DFT results

r2SCAN predicts that MgPb3S2Se2 (R-3m, #166) has a volume of 25.7 Å³/atom.
OFR2 predicts that Al4SrY (F-43m, #216) (+1% biaxial strain in the (110) plane) has a volume of 21.5 Å³/atom.
r2SCAN gives Al2As5GaIn2 (I-4m2, #119) a volume of 25.0 Å³/atom.
LDA predicts that Ca2YAuO6 (Fm-3m) has a volume of 13.2 Å³/atom.
MACE-MPA-0 (machine-learned potential) predicts that AlAsC2Nb4 (P-6m2, #187) has a volume of 14.7 Å³/atom.
GFN1-xTB (tight binding) predicts that InGa2AlP4 (P-42m) has a volume of 22.9 Å³/atom.
PBEsol predicts that AsGa5NP3 (R3m, #160) has a volume of 18.8 Å³/atom.
PET-MAD-S 1.6 (machine-learned potential) gives 4H-zinc sulfide (P6_3mc, #186) (+2% uniaxial strain along [11-20]) a volume of 19.8 Å³/atom. In experiments on unstrained ZnS (4-layer polytype, P63mc), the volume is 19.81 Å³/atom (diffraction).
r2SCAN+rVV10 predicts that Mg2Zn2Se3Te (Cm) has a volume of 25.7 Å³/atom.
r2SCAN predicts that Cd2ZnTe3 (P3m1) has a volume of 33.0 Å³/atom.
PBEsol predicts that N2NaTa (R-3m, #166) (at 10 GPa) has a volume of 11.1 Å³/atom.
HSE06 gives Al2As4Ga5Sb3 (R3m, #160) (-0.5% biaxial strain in the (10-10) plane) a volume of 25.3 Å³/atom.
OFR2 gives AgCl4MgRb (I4mm, #107) a volume of 25.8 Å³/atom.
SevenNet-l3i5 (machine-learned potential) predicts that diiron phosphide (I4/mcm, #140) has a volume of 11.3 Å³/atom. When Fe2P (P-62m) is measured, the volume is 11.46 Å³/atom (295 K, diffraction).
rVV10 predicts that montroydite (mercuric oxide) (Pnma, #62) has a volume of 17.1 Å³/atom. As measured, HgO (Pnma) has a volume of 16.07 Å³/atom (diffraction).
SevenNet-l3i5 (machine-learned potential) predicts that VWRuC (P-6m2) has a volume of 12.4 Å³/atom.
HISS predicts that GaB2P2Sb (P3m1) has a volume of 16.3 Å³/atom.
LDA gives MgNSc3 (Pm-3m, #221) a volume of 17.3 Å³/atom.
r2SCAN predicts that AsHfP (P4/nmm, #129) has a volume of 17.5 Å³/atom.
LDA gives orthorhombic osmium diboride a volume of 9.0 Å³/atom. As measured, it has a volume of 9.18 Å³/atom (diffraction).
HSE06 gives BrCs2F2I (I4mm, #107) a volume of 34.1 Å³/atom.
r2SCAN+rVV10 gives CN2TaZr2 (Imm2, #44) a volume of 11.7 Å³/atom.
r2SCAN+D3(BJ) predicts that Ga2S5 (C2/m) has a volume of 21.3 Å³/atom.
r2SCAN+rVV10 predicts that InS (C2/m) has a volume of 26.4 Å³/atom. Experimentally, InS (Pnnm) has a volume of 23.29 Å³/atom (diffraction).